DFT results

Crystal  Space group  System  Method  Remark  Result  measured
Ru2Cl5Br  Amm2  +3% biaxial strain in the (001) plane, other dimensions held  PBE+D3(BJ)  doubtful  energy relative to the unstrained cell 8.280 meV/atom  -
YScTa2O8  P2  -  PBE  doubtful  electron effective mass 1.85 electron masses  -
CoAgCu4  R-3m  -  MACE-MPA-0 (machine-learned potential)  doubtful: it relaxed to a cell whose proportions differ from the given one's by over 8%  volume 16 Å³ per atom  -
hexagonal WSi2  -  (11-20) plane strained biaxially by -1%  r²SCAN+rVV10  -  energy relative to the unstrained cell 4.860 meV/atom; mean in-plane stress, positive in tension -5.953 GPa  -
wurtzite CdS  -  -  rSCAN  -  computed smallest direct gap 1.588 eV  band gap 2.42 eV
ordered Sn0.25Si0.75  P2_1/m  at the lattice parameters of GeSi3  r²SCAN  -  lowest optical phonon at the zone centre (negative if imaginary) -71.48 cm⁻¹  -
Mn3Co3Pt2  P-4m2  -0.5% uniaxial strain parallel to [001]  PBE  -  lattice constant a 3.699 Å; lattice constant c 7.590 Å; density 11.70 g/cm³; mean distance to the nearest neighbour 2.601 Å; shortest distance from Co to its first shell of neighbours 2.594 Å; longest distance from Co to its first shell of neighbours 2.701 Å  -
GaVC2  P6_3mc  -  PBEsol  -  formation energy 0.4 eV per atom  -
ordered PbS0.5Se0.5  R-3m  (0001) plane strained biaxially by +1.5%  PET-MAD-S 1.6 (machine-learned potential)  without LO-TO splitting  highest zone-center phonon 186 cm⁻¹  -
ordered Hf0.5Ti0.5B  P2_1/m  (001) plane strained biaxially by -1%  PBE  -  longest distance from B to its first shell of neighbours 1.841 Å; strain normal to the (001) plane 0.527 %  -
ordered ZnIn0.5Al1.5O4  Cm  -  SevenNet-0 (machine-learned potential)  -  volume 11 Å³ per atom  -
B6N5P  Cm  -  rev-vdW-DF2  -  shortest distance from B to its first shell of neighbours 1.417 Å; longest distance from B to its first shell of neighbours 1.479 Å  -
Zr2HfCN2  P3m1  -  PBEsol  -  volume 12 Å³ per atom  -
ordered AlSb0.75P0.25  P-43m  +3% uniaxial strain parallel to [111]  PBE+D3  -  volume 27 Å³ per atom  -
PtAu  P-6m2  -  PET-MAD-S 1.6 (machine-learned potential)  -  elastic constant C44 13.10 GPa; Poisson's ratio (Hill average) 0.412  -
La2Hf2O5Se2  I4/mmm  at 4 GPa  PBEsol  -  volume 17 Å³ per atom  -
Al3PNSb  Imm2  -  MACE-MPA-0 (machine-learned potential)  doubtful: it relaxed to a cell whose proportions differ from the given one's by over 8%; without LO-TO splitting  highest zone-center phonon 465 cm⁻¹  -
GeBiSbSe4  -  sheet, -1.2% biaxial strain in its plane  PBEsol  doubtful  electron affinity 5.4 eV  -
PbSi2CGe2  Imm2  -  SevenNet-l3i5 (machine-learned potential)  -  volume 21 Å³ per atom  -
PdNiAgIn2  P3m1  under biaxial strain of +1.5% in the (0001) plane, other dimensions fixed  LDA  -  density of states within about 0.2 eV of the Fermi level 0.523 states/eV per atom  -
Li3Te4TaO12  P1  (001) plane strained biaxially by -0.75%  SevenNet-0 (machine-learned potential)  -  energy relative to the unstrained cell 0.179 meV/atom; mean in-plane stress, positive in tension -0.268 GPa  -
Sn3Ge5  P3m1  +1.5% uniaxial strain along [11-20]  r²SCAN  -  computed band gap 0.0 eV  -
TaNbCN  Pmm2  at the lattice parameters of TaWCN  PW91  -  density of states within about 0.2 eV of the Fermi level 0.511 states/eV per atom; mean Fermi velocity 3.875 10⁵ m/s  -
SnZnO2  P-4m2  -  PET-OMat-S (machine-learned potential)  -  volume 16 Å³ per atom  -
ordered Sc2Se0.75Te0.25  P3m1  -  r²SCAN  doubtful: it includes the strain energy of another functional's geometry  formation energy -1.0 eV per atom  -
ordered Hg0.5Zn0.5Se0.5Te0.5  R3m  -  SevenNet-l3i5 (machine-learned potential)  -  bulk modulus 38 GPa  -
Sr2ZrRuO6  C2/m  +1.5% uniaxial strain parallel to [100]  PBE  -  density of states within about 0.2 eV of the Fermi level 0.261 states/eV per atom; spin polarisation near the Fermi level -98.19 %; largest spin moment on one atom 1.411 μB; energy relative to the unstrained cell 1.768 meV/atom; uniaxial stress, positive in tension 2.790 GPa  -
HfSiO4  P-4m2  -  PBEsol  -  formation energy -2.8 eV per atom  HfSiO4 (hafnon (zircon structure), I41/amd): formation enthalpy -2050.6 kJ/mol (298 K, drop solution calorimetry)
ordered Al0.5Ga1.5O3  R3  (0001) plane strained biaxially by +2%  GFN1-xTB (tight binding)  -  volume 11 Å³ per atom  -
ScTlS2  P6_3/mmc  -  PBEsol  -  volume 22 Å³ per atom  -
WTiO4  Pmn2_1  -  PBEsol  -  density of states within about 0.4 eV of the Fermi level 0.429 states/eV per atom  -
ordered CdIn0.5Ga1.5O4  R-3m  (0001) plane strained biaxially by -1.2%  PBEsol  -  lattice constant a 6.059 Å; lattice constant c 15.69 Å; density 6.757 g/cm³; mean distance to the nearest neighbour 2.037 Å; shortest distance from Cd to its first shell of neighbours 2.147 Å; longest distance from Cd to its first shell of neighbours 2.165 Å  -